When an ultrathin sheet of Ga is calculated with WC, the density of states within about 0.4 eV of the Fermi energy is 0.400 states/eV per atom.
We ran PBE+D3(BJ) on Ba₂AuGaH₈ [P4mm] and found that its density of states within about 0.4 eV of the Fermi energy is 0.101 states/eV per atom.
We ran r2SCAN on Hf₆O [P-31c] ((0001) in-plane biaxial strain of +2%) and found that its density of states within about 0.4 eV of the Fermi energy is 0.524 states/eV per atom and its ⟨σ_∥⟩ (tension positive) is 5.244 GPa.
We ran r2SCAN on V₃S₄ [P6₃/m] (-0.8% [11-20] uniaxial strain) and found that its density of states within about 0.4 eV of the Fermi energy is 0.498 states/eV per atom, its E_strain is 0.391 meV atom⁻¹ and its tension-positive uniaxial stress is -0.968 GPa.
We ran PBE on Pt₈In₂Se [P4/mmm] and found that its density of states within about 0.4 eV of the Fermi energy is 0.426 states/eV per atom.
We ran PBEsol on Pt7NiGe4Si4 [Pm] and found that its density of states within about 0.4 eV of the Fermi energy is 0.289 states/eV per atom.
We ran LDA on Nb₈C₃N₅ [Amm2] (+1.5% [010] uniaxial strain) and found that its density of states within about 0.4 eV of the Fermi energy is 0.426 states/eV per atom.
We ran PBE+U on infinite-layer SrFeO2 [P4/mmm] (spins ferromagnetic) and found that its density of states within about 0.4 eV of the Fermi energy is 0.044 states/eV per atom, its degree of spin polarisation around E_F is 49.57 % and its largest local spin magnetic moment μ_spin is 3.635 μB. Experimentally, SrFeO2 (P4/mmm) has an ordered moment of 3.6 μB (for Fe, at 10 K, by neutron diffraction, on a powder).
When GeCO₄ [P4/nbm] is calculated with LDA, the density of states within about 0.4 eV of the Fermi energy is 0.152 states/eV per atom.
We ran LDA on RbZrFeAs₂ [I-4m2] (ferromagnetic) and found that its density of states within about 0.4 eV of the Fermi energy is 0.655 states/eV per atom, its degree of spin polarisation around E_F is -68.95 % and its largest local spin magnetic moment μ_spin is 2.696 μB.
When NbSiC2 [P3m1] is calculated with PBE, the density of states within about 0.4 eV of the Fermi energy is 0.414 states/eV per atom.
When Cu₂PBr [P-6m2] is calculated with LDA, the density of states within about 0.4 eV of the Fermi energy is 0.365 states/eV per atom.
We ran PBE+D3(BJ) on W₄SeTe₇ [Pm] (+4.5% biaxial strain parallel to (001), zero out-of-plane strain) and found that its density of states within about 0.4 eV of the Fermi energy is 0.347 states/eV per atom, its E_strain is 55.23 meV atom⁻¹ and its ⟨σ_∥⟩ (tension positive) is 7.332 GPa.
When δ-MoN [P6₃mc] (+3.6% [0001] uniaxial strain) is calculated with PBEsol, the density of states within about 0.4 eV of the Fermi energy is 0.450 states/eV per atom, the E_strain is 24.61 meV atom⁻¹ and the tension-positive uniaxial stress is 22.61 GPa.
We ran PBEsol on gamma-Co₂SiO₄ (+2.4% biaxial strain parallel to (110), zero out-of-plane strain) and found that its density of states within about 0.4 eV of the Fermi energy is 0.579 states/eV per atom, its degree of spin polarisation around E_F is -99.63 %, its largest local spin magnetic moment μ_spin is 2.549 μB and its ⟨σ_∥⟩ (tension positive) is 10.71 GPa. In experiments on unstrained Co2SiO4 (orthorhombic, Pnma), the ordered moment is 3.3 μB (for Co, 4.2 K).
We ran PBEsol on LiNbS₂ [P-6m2] ((0001) in-plane biaxial strain of -1%) and found that its density of states within about 0.4 eV of the Fermi energy is 0.326 states/eV per atom, its E_strain is 1.988 meV atom⁻¹ and its ⟨σ_∥⟩ (tension positive) is -1.853 GPa.
We ran LDA on Pt₈Ga₂Te [P4/mmm] and found that its density of states within about 0.4 eV of the Fermi energy is 0.444 states/eV per atom.
When WMo₃Te₈ [Pm] is calculated with PBE, the density of states within about 0.4 eV of the Fermi energy is 0.354 states/eV per atom.
We ran PBEsol on Pb₃HfNb₂O₉ [Cmmm] ((001) in-plane biaxial strain of -3%) and found that its density of states within about 0.4 eV of the Fermi energy is 0.300 states/eV per atom, its E_strain is 33.61 meV atom⁻¹ and its ⟨σ_∥⟩ (tension positive) is -14.03 GPa.
We ran LDA+SOC on Ge₃Si₈C [Cm] and found that its density of states within about 0.4 eV of the Fermi energy is 0.083 states/eV per atom.
We ran PBE on LiVF4 [I41md] (+3.6% biaxial strain in the (100) plane, other dimensions held) (remark: doubtful) and found that its density of states within about 0.4 eV of the Fermi energy is 0.503 states/eV per atom and its degree of spin polarisation around E_F is 100 %.
When FeZn₁₃ [C2/m] ((001) in-plane biaxial strain of +0.8%) is calculated with r2SCAN, the density of states within about 0.4 eV of the Fermi energy is 0.264 states/eV per atom.
We ran PBE+D3(BJ) on Pt2SSe3 [Pm] (remark: doubtful) and found that its density of states within about 0.4 eV of the Fermi energy is 0.220 states/eV per atom.
We ran PBE on TiVO4 [Pmn21] and found that its density of states within about 0.4 eV of the Fermi energy is 0.341 states/eV per atom, its degree of spin polarisation around E_F is 92.98 %, its largest local spin magnetic moment μ_spin is 0.790 μB and its relative energy E_rel (reference: C2/c structure) is -2.55 meV atom⁻¹.
When TiWMo2Se6Te2 [Cm] (-1% biaxial strain in the (100) plane) is calculated with optB88-vdW, the density of states within about 0.4 eV of the Fermi energy is 0.364 states/eV per atom.
When Ru₃NiSi₈ [Cmmm] is calculated with PBEsol (remark: doubtful), the density of states within about 0.4 eV of the Fermi energy is 0.464 states/eV per atom.
We ran GFN1-xTB (tight binding) on Nb₄SSe₇ [P3m1] (-3% biaxial strain parallel to (0001), zero out-of-plane strain) and found that its density of states within about 0.4 eV of the Fermi energy is 1.035 states/eV per atom, its E_strain is 12.39 meV atom⁻¹ and its ⟨σ_∥⟩ (tension positive) is -4.489 GPa.
We ran PBEsol on Hg4Sn2S4TeSe [Amm2] (remark: doubtful) and found that its density of states within about 0.4 eV of the Fermi energy is 0.290 states/eV per atom.
We ran r2SCAN on InGaSe₂Te [P3m1] and found that its density of states within about 0.4 eV of the Fermi energy is 0.256 states/eV per atom.
We ran PBEsol on C14 ScFe2 [P63/mmc] (no spin) and found that its density of states within about 0.4 eV of the Fermi energy is 1.521 states/eV per atom.
When CoP3 [Im-3] is calculated with PBE (remark: doubtful), the density of states within about 0.4 eV of the Fermi energy is 0.050 states/eV per atom.
When RuIrCu₆Al₈ [Cmmm] is calculated with PBE, the density of states within about 0.4 eV of the Fermi energy is 0.296 states/eV per atom.